Simulation summary

KCsTeF<sub>6</sub> (space group #149) | r2SCAN | onset of strong absorption (10 per μm): 4.648 eV | reflectance at 589 nm: 4.696 % | refractive index at 589 nm: 1.553 | extinction coefficient at 589 nm: 0.000 | refractive index at 193 nm: 1.344 | extinction coefficient at 193 nm: 0.001
AgF2 (space group Immm), +4.5% biaxial strain in the (010) plane | r2SCAN+rVV10 | density of states within about 0.2 eV of the Fermi level: 0.584 states/eV per atom | mean Fermi velocity: 2.165 10⁵ m/s
MnCo2Ge (space group Fm-3m), +2% biaxial strain in the (111) plane, other dimensions held | LDA | theoretical band gap: 0.00 eV [expt.: unstrained MnCo2Ge (L21 Heusler, Fm-3m): band gap 0 eV (metallic, no gap)]
CdSn3Se4 (space group R-3m) | r2SCAN | volume: 26.2 Å³ per atom
C<sub>4</sub>Cl<sub>3</sub>CoO<sub>4</sub>Ge (space group #146), at 2 GPa | rev-vdW-DF2 | mean electron effective mass: 1.83 electron masses
Ag<sub>2</sub>V (space group #71) | r2SCAN (remark: not the ground state; doubtful) | formation energy: 0.45 eV per atom
Ru<sub>8</sub>W (space group #139) | HSE03 | theoretical band gap: 0.00 eV
W6NiGa (space group Pm-3) | SevenNet-0 (machine-learned potential) | bulk modulus: 327 GPa